{"compound": "YbRu2P2", "space_group": "I4/mmm", "method": "HSE12", "average DOS within approximately ±0.4 eV of the Fermi level [states/eV per atom]": 0.232}
{"compound": "Zr2ZnO", "space_group": "#63", "method": "optPBE-vdW", "average DOS within approximately ±0.4 eV of the Fermi level [states/eV per atom]": 0.553}
{"compound": "V2Ir9Zn", "space_group": "#123", "method": "HSE", "average DOS within approximately ±0.4 eV of the Fermi level [states/eV per atom]": 0.536}
{"compound": "Mn2As2Se5S3", "space_group": "P1", "method": "LDA", "average DOS within approximately ±0.4 eV of the Fermi level [states/eV per atom]": 0.362, "spin polarisation near the Fermi level [%]": -11.16, "highest spin magnetic moment among all atomic sites [Bohr magnetons]": 2.649}
{"compound": "Pt5AuZn2", "space_group": "#55", "system": "neutral gold vacancy, 32-atom cell", "method": "GGA-PBEsol", "average DOS within approximately ±0.4 eV of the Fermi level [states/eV per atom]": 0.763}
{"compound": "A-site-ordered perovskite GdMn4Cu3O12", "method": "GGA-PBEsol", "average DOS within approximately ±0.4 eV of the Fermi level [states/eV per atom]": 0.320, "spin polarisation near the Fermi level [%]": 22.89, "highest spin magnetic moment among all atomic sites [Bohr magnetons]": 6.906}
{"compound": "Ru5Rh3Co4", "space_group": "#156", "system": "substitutional platinum impurity at the rhodium site (site 3 of 3), 16.7% Pt", "method": "r²SCAN+rVV10", "average DOS within approximately ±0.4 eV of the Fermi level [states/eV per atom]": 0.957, "spin polarisation near the Fermi level [%]": -15.06, "total spin magnetic moment of the cell [Bohr magnetons]": 15.46, "highest spin magnetic moment among all atomic sites [Bohr magnetons]": 2.053}
{"compound": "Pd9Au2Zn", "space_group": "#123", "system": "neutral nitrogen in an interstitial position, 24-atom cell", "method": "GGA-PBEsol", "remark": "doubtful", "average DOS within approximately ±0.4 eV of the Fermi level [states/eV per atom]": 0.871}
{"compound": "La3Ag4Sn2Ge2", "space_group": "#12", "method": "SOGGA", "average DOS within approximately ±0.4 eV of the Fermi level [states/eV per atom]": 0.305}
{"compound": "UAu2", "space_group": "#191", "experiment": "ordered moment 1 μB (for U, 2 K, magnetometry and neutron diffraction)", "method": "rVV10", "remark": "not the ground state", "average DOS within approximately ±0.4 eV of the Fermi level [states/eV per atom]": 1.543, "spin polarisation near the Fermi level [%]": 59.24, "highest spin magnetic moment among all atomic sites [Bohr magnetons]": 1.915}
{"compound": "RuOs3P2O10", "space_group": "#12", "method": "GGA-PBEsol", "average DOS within approximately ±0.4 eV of the Fermi level [states/eV per atom]": 0.169, "alloy formation enthalpy from the I41/amd parent compounds Os2PO5 and Ru2PO5 [meV per atom]": -4.402}
{"compound": "Mn3Si", "space_group": "Fm-3m", "experiment": "ordered moment 1.72 μB (D0_3, for Mn, 4.2 K, C site)", "method": "r²SCAN", "remark": "doubtful: the cells may be in different spin or electronic states, so their differences needn't come from the stated change", "average DOS within approximately ±0.4 eV of the Fermi level [states/eV per atom]": 0.603, "spin polarisation near the Fermi level [%]": -42.80, "highest spin magnetic moment among all atomic sites [Bohr magnetons]": 1.652}
{"compound": "MgYAu2", "space_group": "#123", "system": "neutral yttrium vacancy, 32-atom cell", "method": "r²SCAN", "average DOS within approximately ±0.4 eV of the Fermi level [states/eV per atom]": 0.457}
{"compound": "TiPd", "space_group": "#123", "system": "substitutional copper impurity at the palladium site, 1 in 16", "method": "GGA-PBEsol", "average DOS within approximately ±0.4 eV of the Fermi level [states/eV per atom]": 1.129}
{"compound": "Pd5InGe", "space_group": "#123", "system": "substitutional zinc impurity at the palladium site (12-fold site), 1 in 20", "method": "LDA", "average DOS within approximately ±0.4 eV of the Fermi level [states/eV per atom]": 0.255}
{"compound": "blue gold (AuIn2)", "system": "substitutional strontium impurity at the indium site, 1 in 16", "method": "r²SCAN", "average DOS within approximately ±0.4 eV of the Fermi level [states/eV per atom]": 0.327}
{"compound": "L12-ordered Fe3Pt", "system": "substitutional germanium impurity at the iron site, 1 in 24", "method": "HISS", "remark": "doubtful: the cells may differ in a second way, such as a distortion that only some of them made, so their differences needn't come from the stated change", "average DOS within approximately ±0.4 eV of the Fermi level [states/eV per atom]": 0.304, "spin polarisation near the Fermi level [%]": -26.23, "total spin magnetic moment of the cell [Bohr magnetons]": 75.56, "highest spin magnetic moment among all atomic sites [Bohr magnetons]": 3.428}
{"compound": "V4SbSe8", "space_group": "#216", "method": "r²SCAN", "average DOS within approximately ±0.4 eV of the Fermi level [states/eV per atom]": 0.460, "spin polarisation near the Fermi level [%]": 76.66, "highest spin magnetic moment among all atomic sites [Bohr magnetons]": 1.950}
{"compound": "NbS", "space_group": "#156", "system": "substitutional gadolinium impurity at the niobium site, 1 in 18", "method": "optPBE-vdW", "average DOS within approximately ±0.4 eV of the Fermi level [states/eV per atom]": 0.603, "spin polarisation near the Fermi level [%]": -4.47, "total spin magnetic moment of the cell [Bohr magnetons]": 6.673, "highest spin magnetic moment among all atomic sites [Bohr magnetons]": 6.699}
{"compound": "BaMg2Ag4Zn", "space_group": "#166", "system": "neutral silver vacancy (4-fold site), 32-atom cell", "method": "GGA-PBEsol", "average DOS within approximately ±0.4 eV of the Fermi level [states/eV per atom]": 0.438}
{"compound": "Ti10BC5Si4", "space_group": "#10", "method": "GGA-PBEsol", "average DOS within approximately ±0.4 eV of the Fermi level [states/eV per atom]": 0.321, "alloy formation enthalpy from the R-3m parent compounds Ti5C3Si2 and Ti5B3Si2 [meV per atom]": -4.217}
{"compound": "RhPtPd6", "space_group": "#123", "method": "HISS", "average DOS within approximately ±0.4 eV of the Fermi level [states/eV per atom]": 0.975}
{"compound": "Sr2Ir3AgGe4", "space_group": "#21", "system": "neutral iridium vacancy (4-fold site), 30-atom cell", "method": "HSE", "average DOS within approximately ±0.4 eV of the Fermi level [states/eV per atom]": 0.471}
{"compound": "Sc4Sb3Se", "space_group": "#65", "method": "GGA-PBEsol", "average DOS within approximately ±0.4 eV of the Fermi level [states/eV per atom]": 0.350}
{"compound": "MnPd6In", "space_group": "#123", "system": "neutral indium vacancy, 32-atom cell", "method": "GGA-PBEsol", "average DOS within approximately ±0.4 eV of the Fermi level [states/eV per atom]": 0.936, "spin polarisation near the Fermi level [%]": 4.27, "total spin magnetic moment of the cell [Bohr magnetons]": 17.48, "highest spin magnetic moment among all atomic sites [Bohr magnetons]": 3.905}
{"compound": "BaAuAl2Ge", "space_group": "#107", "system": "substitutional antimony impurity at the germanium site, 1 in 5", "method": "TM", "average DOS within approximately ±0.4 eV of the Fermi level [states/eV per atom]": 0.332}
{"compound": "Ru3PtGa4", "space_group": "#166", "method": "GAM", "average DOS within approximately ±0.4 eV of the Fermi level [states/eV per atom]": 0.422}
{"compound": "WAs2", "space_group": "C2/m", "system": "Cr substituting for W, 1 in 12", "method": "r²SCAN", "average DOS within approximately ±0.4 eV of the Fermi level [states/eV per atom]": 0.367, "spin polarisation near the Fermi level [%]": -1.74, "total spin magnetic moment of the cell [Bohr magnetons]": 2.516, "highest spin magnetic moment among all atomic sites [Bohr magnetons]": 2.677}
{"compound": "Ti16Ta4Al8C11Cl", "space_group": "R3m", "method": "r²SCAN", "average DOS within approximately ±0.4 eV of the Fermi level [states/eV per atom]": 0.359}
{"compound": "SrCaSi4", "space_group": "#164", "method": "WC", "average DOS within approximately ±0.4 eV of the Fermi level [states/eV per atom]": 0.210}
{"compound": "HfZrN2", "space_group": "#187", "system": "substitutional tantalum impurity at the hafnium site, 25% Ta", "method": "GGA-PBEsol", "average DOS within approximately ±0.4 eV of the Fermi level [states/eV per atom]": 0.285}
{"compound": "CrPd9Ag2", "space_group": "#123", "system": "substitutional copper impurity at the palladium site (site 1 of 4), 1 in 18", "method": "r²SCAN", "remark": "not the ground state", "average DOS within approximately ±0.4 eV of the Fermi level [states/eV per atom]": 0.961, "spin polarisation near the Fermi level [%]": 22.02, "total spin magnetic moment of the cell [Bohr magnetons]": 6.363, "highest spin magnetic moment among all atomic sites [Bohr magnetons]": 3.281}